DFT results

crystal & symmetry & system & theory & result & expt. \\
\hline
cubic Pb2ScNbO6 & Fm-3m & - & HISS & calculated smallest direct gap 4.215 eV & Pb2ScNbO6 (alloy, Pm-3m): band gap 3.2 eV (optical absorption edge) \\
Ag2 Ga2 S1 Se1 Te2 & C2 & (001) biaxial strain, ε_∥ = +1%, ε_⊥ = 0 & PBEsol & calculated smallest direct gap 0.358 eV & - \\
LaRh$_{2}$B$_{2}$O & I4/mmm, tetragonal & - & r²SCAN-L & volume 12.8 Å³ per atom & - \\
BaClBr & Pnma & - & MS0 & volume 34.6 Å³ per atom & - \\